DFT results

With PBEsol, we obtain for YAgSe₂ (space group C2/m, monoclinic) a volume per atom of 25 Å^3/atom.
In the lab, PdTe2 (P-3m1) shows a volume of 23.90 Å³/atom (113 K, diffraction). Calculations on PdTe2 (space group P-3m1) with rVV10 yield a volume per atom of 26 Å^3/atom.
Calculations on RuPt (space group P-3m1) with r2SCAN yield a ρ(300 K) of 15 μΩ cm.
With r2SCAN, we obtain for GeSn₂Te₃ (space group P-3m1, trigonal) a formation enthalpy of -0.2 eV/atom.
Calculations on Hf5Cr (space group P4/mmm) with OFR2 yield a D(E) averaged from about 0.2 eV below to about 0.2 eV above E_F of 1.289 states/eV per atom, a spin polarization near the Fermi level of -22.89 % and a largest local spin magnetic moment μ_spin of 2.265 μ_B.
With HSE06+D3(BJ), we obtain for HfZr₄S₃Se₇ (space group P3m1, trigonal) a calculated direct gap E_g,dir of 1.619 eV.
In experiments on N2 (Pa-3), the optical gap is 8.5 eV (film, 6 K, VUV absorption). Calculations on N (space group Immm) with HSE06+D3 yield a calculated direct gap E_g,dir of 9.717 eV.
Calculations on AgZnGaAl₂ (space group I4mm, tetragonal) with PBEsol+D3 yield a calculated energy gap of 0.0 eV.